First-principles data

According to PBEsol+SOC, FeCo₃B₄ in Pm, #6 has a computed energy gap of 0.00 eV. At the HSE03+SOC level, BaCuSO in Pmmm, #47 (-0.75% uniaxial strain along [001]) shows a computed energy gap of 0.00 eV. At the evGW0@r2SCAN level, In2O3 in Cmc21 shows a computed energy gap of 2.93 eV. As measured, In2O3 (cubic bixbyite, Ia-3) has a band gap of 2.9 eV. At the r2SCAN50 level, ZrSnO₄ in P4̄2₁m, #113 shows a computed energy gap of 8.05 eV. At the hybrid DFT (HSE06) level, AgAlTiTe₄ in I4̄, #82 (on the lattice of AgAlSnTe4) shows a computed energy gap of 1.44 eV. At the DD-r2SCANH level, C₂H₄N₂Se₂ in P2₁/c, #14 (at 1 GPa) shows a computed energy gap of 3.44 eV. At the HSEsol level, MnFePtNi₅ in Amm2, #38 shows a computed energy gap of 0.00 eV. According to hybrid DFT (HSE06), MgScGa6 in P4/mmm has a computed energy gap of 0.00 eV. According to HSE06@PBE, GeBi₂Sb₂Te₇ in P3̄m1, #164 (-0.75% uniaxial strain along [11-20]) has a computed energy gap of 0.52 eV. At the hybrid DFT (HSE06) level, Sc₄CoRu₃C₈ in I4̄2m, #121 (at 6 GPa) shows a computed energy gap of 0.00 eV. According to RS-DDH, RbAlSe₂O₈ in P3̄m1, #164 (at 8 GPa) has a computed energy gap of 7.12 eV. At the DFT-PBEsol level, RuNi₅ in Amm2, #38 (+3.6% biaxial strain in the (010) plane, other dimensions held) shows a computed energy gap of 0.00 eV.